Simulation summary

crystal	symmetry	system	theory	remark	result	experiment
1T-TiS$_{2}$	-	Si replacing S (SiS), substituted fraction x = 1/18	MGGAC	-	calculated largest energy gap near the Fermi level 0.509 eV; calculated occupied-unoccupied gap 0.000 eV	TiS2 (P-3m1): band gap 0.3 eV (give or take 0.1, an indirect gap, at an unstated temperature, by angle-resolved photoemission, on a nearly stoichiometric sample)
CuKTe (11-20)	P6$_{3}$/mmc, No. 194	t$_{film}$ = 11.0 Å	hybrid DFT (HSE06)	-	calculated E$_{gap}$ 2.19 eV	-
SnPd$_{7}$	Fm-3m, No. 225	-	LAK	-	electronic DOS in a window of about ±0.4 eV centered on the Fermi energy 1.037 states/eV per atom	-
Sc5Si2Te	Fmmm	neutral Te-on-Sc antisite (9-fold site), 32-atom cell, from the pure elements	DFT-LDA	doubtful: it includes the strain energy of another functional's geometry	energy of formation 0.20 eV	-
CoIr$_{2}$Ru	I-4m2, No. 119	-	DFT (PBEsol)	-	c$_{33}$ 575.7 GPa; c$_{44}$ 256.8 GPa; isotropic Poisson ratio (VRH) 0.250	-
GaPd$_{2}$Mg (110)	Fm-3m, No. 225	t$_{film}$ = 8.7 Å	DFT-LDA	-	E$_{vac}$ − E$_{F}$ 4.70 eV	-
NbCrSrBaO$_{6}$	F-43m, No. 216	-	WC	not the ground state; doubtful: it includes the strain energy of another functional's geometry	mixing enthalpy with respect to Fm-3m Ba$_{2}$CrNbO$_{6}$ and Fm-3m Sr$_{2}$CrNbO$_{6}$ 5.616 meV/atom	-
vacancy-ordered double perovskite ZrRb$_{2}$Cl$_{6}$ (111)	-	t$_{film}$ = 5.8 Å	hybrid DFT (HSE06)	-	IP 7.92 eV	-
Cr$_{2}$W$_{2}$CN$_{3}$	P-6m2, No. 187	-	optB88-vdW	-	electronic DOS in a window of about ±0.4 eV centered on the Fermi energy 0.584 states/eV per atom	-
ZnCu$_{2}$Cl$_{4}$	I-42m, No. 121	-	DFT (PBEsol)	-	heat of formation -0.75 eV per atom	-
In$_{6}$P$_{2}$AsSb$_{3}$	Pm, No. 6	-	DFT (r2SCAN)	-	length of lattice vector a 7.687 Å; cell parameter along the b axis 4.428 Å; c 10.85 Å	-
AlRuBa$_{2}$O$_{6}$	Fm-3m, No. 225	neutral O vacancy (VO), vs. pure elements, 30 atoms/cell	SevenNet-l3i5 (machine-learned potential)	not the ground state	energy of formation 2.97 eV	-
Au$_{4}$Pd$_{3}$TiSc	Cm, No. 8	-	DFT (PBEsol)	-	electronic DOS in a window of about ±0.4 eV centered on the Fermi energy 0.494 states/eV per atom; mixing enthalpy with respect to C2/m Sc$_{2}$Pd$_{3}$Au$_{4}$ and C2/m Ti$_{2}$Pd$_{3}$Au$_{4}$ 1.971 meV/atom	-
Heusler AlRu$_{2}$Nb	-	-	DFT-LDA	-	electronic DOS in a window of about ±0.4 eV centered on the Fermi energy 0.134 states/eV per atom	-
Nb$_{3}$As$_{2}$P	Imm2, No. 44	-	DFT (PBEsol)	-	lowest q = 0 optical phonon frequency ν$_{opt}$ (minus sign if imaginary) 118.9 1/cm	-
AlAu$_{4}$ (101)	I4/m, No. 87	t$_{film}$ = 11.6 Å	BLYP	-	E$_{vac}$ − E$_{F}$ 4.58 eV	-
BiInAg	Immm, No. 71	-	SOGGA	-	electronic DOS in a window of about ±0.2 eV centered on the Fermi energy 0.423 states/eV per atom	-
SrCaTa2N2O4	Pm	-	MACE-MPA-0 (machine-learned potential)	-	Voigt–Reuss–Hill shear modulus 73.60 GPa; VRH Young's modulus 185.6 GPa; frequency of the highest optical mode at Γ in the computed cell 966.4 1/cm; isotropic Poisson ratio (VRH) 0.261; isotropic aggregate V$_{P}$ 5.611 km s⁻¹; polycrystalline transverse sound velocity 3.192 km s⁻¹	-
Cu$_{4}$NiCo (11-20)	P3m1, No. 156	t$_{film}$ = 6.2 Å	DFT (r2SCAN)	-	electronic DOS in a window of about ±0.2 eV centered on the Fermi energy 0.540 states/eV per atom; spin polarization near E$_{F}$ -42.76 %; largest local magnetic moment (spin contribution) 2.060 Bohr magnetons	-
GaOs$_{2}$Co$_{2}$	Cm, No. 8	-	MACE-MPA-0 (machine-learned potential)	-	polycrystalline transverse sound velocity 2.382 km s⁻¹; Debye temperature derived from elastic moduli 339.8 K	-
TaTi$_{2}$Ge$_{2}$	P4/mbm, No. 127	neutral Ti vacancy (VTi), calculated in a cell of 30 atoms	TASK	-	electronic DOS in a window of about ±0.4 eV centered on the Fermi energy 0.474 states/eV per atom	-
InAu$_{5}$Ca$_{4}$	P4/mmm, No. 123	-	MS0	doubtful: it includes the strain energy of another functional's geometry	heat of formation -0.69 eV per atom	-
GaAlBa$_{3}$GeSi	Cc, No. 9	-	DFT (PBEsol)	-	electronic DOS in a window of about ±0.4 eV centered on the Fermi energy 0.505 states/eV per atom; mixing enthalpy with respect to C2/c Ba$_{3}$Al$_{2}$GeSi and C2/c Ba$_{3}$Ga$_{2}$GeSi -1.192 meV/atom	-
CuK$_{3}$C$_{4}$N$_{4}$	R3c, No. 161	neutral Li interstitial (Li$_{i}$), vs. pure elements, 24 atoms/cell	r2SCAN+rVV10	-	energy of formation 0.87 eV	-